Calculated properties

CsNdCdTe3 (space group Cmcm) was studied in r2SCAN+rVV10, where its lattice thermal conductivity along a at 300 K by the Boltzmann equation in r2SCAN equals 1.41 W/(m K), its lattice thermal conductivity along b at 300 K by the Boltzmann equation in r2SCAN equals 0.40 W/(m K), its lattice thermal conductivity along c at 300 K by the Boltzmann equation in r2SCAN equals 0.91 W/(m K), its free path beyond which half of the heat is carried at 300 K by the Boltzmann equation in r2SCAN equals 14.0 nm, its mean lattice thermal conductivity with one isotope of each element at 300 K by the Boltzmann equation in r2SCAN equals 0.91 W/(m K) and its share of the heat-carrying phonons' scattering that is by four-phonon collisions at 300 K by the Boltzmann equation in r2SCAN equals 13.3 %. Mn3FeCo4 (space group P4/mmm) was studied in DFT (r2SCAN), where its calculated band gap equals 0.0 eV. AgMgInSe3 (space group C2221) was studied in r2SCAN+rVV10, where its net magnetic moment equals 0.0 μB per atom. La2ZnO4 (space group Pnma) was studied in r2SCAN+rVV10, where its largest acousto-optic figure of merit for longitudinal sound equals 4.28 10⁻¹⁵ s³/kg, its largest Brillouin figure n⁷p²/ρv equals 155.2 10⁻⁹ m² s/kg, its change of the mean refractive index with pressure equals 5.12 10⁻³ per GPa and its largest stress-optic coefficient equals 10.1 per TPa. Al8SbAs7 (space group F-43m) (temperature: 300, grain: 2) was studied in DFT (r2SCAN), where its lattice thermal conductivity in its best direction at 300 K by the Boltzmann equation in r2SCAN equals 57.08 W/(m K), its mean lattice thermal conductivity with one isotope of each element at 300 K by the Boltzmann equation in r2SCAN equals 57.73 W/(m K), its share of the heat-carrying phonons' scattering that is by four-phonon collisions at 300 K by the Boltzmann equation in r2SCAN equals 13.0 %, its free path beyond which half of the heat is carried at 300 K by the Boltzmann equation in r2SCAN equals 421.8 nm, its lattice thermal conductivity along a at 300 K by the Boltzmann equation in r2SCAN equals 57.08 W/(m K) and its lattice thermal conductivity along b at 300 K by the Boltzmann equation in r2SCAN equals 57.08 W/(m K). As3Se2 (space group R-3m) was studied in optB86b-vdW, where its net magnetic moment equals 0.0 μB per atom. HoCoGe (space group Pnma) was studied in DFT (r2SCAN), where its volume equals 17 Å³ per atom. Within DFT (r2SCAN), potassium metaantimonate (space group R-3) is found to have a volume of 15 Å³ per atom. In experiments on it, the volume is 15.11 Å³/atom (diffraction). Within r2SCAN+rVV10, with independent particles, Pt2Zn3Sn2 (space group P63/mmc) is found to have a film's extinction coefficient k at 248 nm of 2.05 and a film's refractive index n at 248 nm of 1.79. Cu2CdGeSe2S2 (space group C2) was studied in DFT (r2SCAN), where its electron-phonon coupling λ with 0.05 holes per atom in r2SCAN equals 0.13, its logarithmic mean energy of the phonons that couple with 0.05 holes per atom in r2SCAN equals 12.2 meV, its superconducting temperature by anisotropic theory with 0.05 holes per atom in r2SCAN equals 0.0 K and its superconducting temperature with 0.05 holes per atom in r2SCAN equals 0.0 K. Within DFT (r2SCAN), the (011) facet of CaNi5Si2 (space group Immm) (ISPIN = 1) is found to have a surface energy of 1.8 J/m². Within DFT (r2SCAN), zinc-blende aluminum arsenide is found to have a lattice thermal conductivity along a at 300 K by the Boltzmann equation in r2SCAN of 101.92 W/(m K), a lattice thermal conductivity along b at 300 K by the Boltzmann equation in r2SCAN of 101.92 W/(m K), a lattice thermal conductivity along c at 300 K by the Boltzmann equation in r2SCAN of 101.92 W/(m K), a free path beyond which half of the heat is carried at 300 K by the Boltzmann equation in r2SCAN of 415.0 nm, a mean lattice thermal conductivity with one isotope of each element at 300 K by the Boltzmann equation in r2SCAN of 101.92 W/(m K) and a share of the heat-carrying phonons' scattering that is by four-phonon collisions at 300 K by the Boltzmann equation in r2SCAN of 17.8 %. In the lab, it shows a thermal conductivity of 0.8 W/(cm K) (300 K) and a thermal conductivity of 84 W/(m K) (bulk, approximate value).